Compound	Symmetry	Case	Theory	Computed energy gap [eV]	measured
tetragonal RuWCN	I4$_1$md, no. 109	lattice parameters set to TiWCN values	vdW-DF2	0.00	-
tetragonal K$_2$Li$_2$SSe	P4mm, no. 99	-	LDA	2.91	-
Heusler Co$_2$MnSb	-	under 3 GPa pressure	LDA	0.00	-
hexagonal SrIn$_5$	P6/mmm, no. 191	+1.12% [11-20]/[0001] shear strain	PBEsol	0.00	-
rhombohedral Y$_2$LuAlO$_6$	R-3, no. 148	+2% isotropic strain within the (10-10) plane	r2SCAN	4.74	-
rhombohedral InB$_3$Sb$_4$	R3m, no. 160	under 10 GPa pressure	HSE06	0.00	-
monoclinic K$_2$TeSOF$_4$	Cm, no. 8	-	HSE06	3.54	-
tetragonal silver indium telluride	I-42m, no. 121	-0.5% isotropic strain within the (110) plane	r2SCAN	1.35	unstrained AgInTe2 (I-42d): band gap = 0.96 eV